Simulation summary

According to rigid-ion Morse (force field), orthorhombic Mg3O7Zr2 (Cmc21) has a cell volume per atom of 11.6 A^3/atom.

At the PBEsol level, tetragonal PbS3SeSn3 (P4/mmm) shows a cell volume per atom of 24.9 A^3/atom.

According to PBEsol, GeSc2Se2Te2 (R-3m) has a cell volume per atom of 27.6 A^3/atom.

According to PBE, monoclinic Cr2FeKO8 (C2/m) (biaxial ε∥ = -1%, (001) plane) has a cell volume per atom of 15.9 A^3/atom.

According to PBE, tetragonal HfO4W (P4/mmm) has a cell volume per atom of 10.5 A^3/atom.

At the LDA level, NaBS2 (Pmc21) shows a cell volume per atom of 20.2 A^3/atom. Measurements on NaBS2 (R-3c) find a volume of 20.65 Å³/atom (diffraction).

At the PBEsol level, orthorhombic Al2Bi3In2P (Pmm2) shows a cell volume per atom of 31.3 A^3/atom.

According to r²SCAN, D03 Fe3Ga has a cell volume per atom of 12.1 A^3/atom. Measurements on Fe3Ga (Pm-3m) find a volume of 12.45 Å³/atom (diffraction).

According to SevenNet-0 (machine-learned potential), tetragonal manganese selenogallate (I-42m) (biaxial ε∥ = -1.6%, (001) plane) has a cell volume per atom of 25.2 A^3/atom. Measurements on unstrained MnGa2Se4 (I-4) find a volume of 24.76 Å³/atom (diffraction).

According to PET-OMAD-S (machine-learned potential), wurtzite cadmium monoxide has a cell volume per atom of 16.2 A^3/atom. In the lab, CdO (Fm-3m) shows a volume of 12.94 Å³/atom (diffraction).

According to rigid-ion Morse (force field), orthorhombic GeO4Si (Cmmm) (under uniaxial strain of +1% in the [010] direction) has a cell volume per atom of 8.9 A^3/atom.

According to PBE+D3(BJ), W2S3Se (P-6m2) (P-6m2 order with 20% unlike pairs) has a cell volume per atom of 18.0 A^3/atom.

According to PBEsol, cubic Ca3Sr (Pm-3m) has a cell volume per atom of 43.3 A^3/atom.

According to rigid-ion Morse (force field), α-LiAlO2 (R-3m) has a cell volume per atom of 7.9 A^3/atom. As measured, LiAlO2 (P41212) has a volume of 10.43 Å³/atom (345 K, diffraction).

At the PBE level, cubic perovskite NbO3Sr (Pm-3m) (biaxial ε∥ = +0.75%, (110) plane) shows a cell volume per atom of 13.5 A^3/atom. Experimentally, unstrained NbO3Sr (Pnma) has a volume of 13.07 Å³/atom (diffraction).

According to PBEsol, tetragonal CdHgS2 (P-4m2) has a cell volume per atom of 25.2 A^3/atom.

At the LDA level, trigonal AsBInN (P3m1) (0.5 GPa) shows a cell volume per atom of 13.8 A^3/atom.

At the r2SCAN+rVV10 level, rhombohedral STeW (R3m) (biaxial ε∥ = +0.5%, (0001) plane) shows a cell volume per atom of 21.7 A^3/atom.

According to r²SCAN, In2GaAl2P5 (R3m) has a cell volume per atom of 22.5 A^3/atom.

According to PBEsol, tetragonal AuVZn2 (P4/mmm) has a cell volume per atom of 14.4 A^3/atom.

According to PBEsol, trigonal AsGa2P (P3m1) (1.5 GPa) has a cell volume per atom of 20.9 A^3/atom.

At the LDA level, hexagonal trilithium bismuthide (P63/mmc) (under uniaxial strain of +2.4% in the [11-20] direction) shows a cell volume per atom of 20.1 A^3/atom.

At the PBE level, CuPt-ordered AlAs2Ga (biaxial ε∥ = +3.6%, (0001) plane) shows a cell volume per atom of 25.0 A^3/atom.

At the PBE+D3(BJ) level, PtTe2 (P-3m1) (+2% biaxial strain in the (10-10) plane) shows a cell volume per atom of 24.8 A^3/atom. When unstrained PtTe2 (P-3m1) is measured, the volume is 24.43 Å³/atom (diffraction).

According to PET-OMat-S (machine-learned potential), rock-salt lead monotelluride has a cell volume per atom of 35.5 A^3/atom. In experiments on PbTe (Fm-3m), the volume is 33.61 Å³/atom (298 K, diffraction).

At the PET-OMat-S (machine-learned potential) level, MnTiO3 (R3c) shows a cell volume per atom of 11.1 A^3/atom. Measurements on MnTiO3 (R-3) find a volume of 10.89 Å³/atom (diffraction).

At the PBE+D3(BJ) level, trigonal MoSSe3W (P3m1) (biaxial ε∥ = +1%, (0001) plane) shows a cell volume per atom of 19.5 A^3/atom.

At the PBE level, C15 NbCr2 (Fd-3m) (-2% biaxial strain in the (111) plane) shows a cell volume per atom of 13.7 A^3/atom. Experiment gives unstrained NbCr2 (Fd-3m) a volume of 14.13 Å³/atom (diffraction).

At the SevenNet-0 (machine-learned potential) level, monoclinic IMn2P (Cm) (under uniaxial strain of -3% in the [100] direction) shows a cell volume per atom of 21.0 A^3/atom.

At the PBE level, orthorhombic O6Si2Ti (C222) shows a cell volume per atom of 16.0 A^3/atom.

According to SevenNet-0 (machine-learned potential), monoclinic GeIr2Pt2Si3 (Pm) has a cell volume per atom of 15.6 A^3/atom.

According to PBEsol, orthorhombic Si4Ta3Zr (Pmm2) has a cell volume per atom of 16.1 A^3/atom.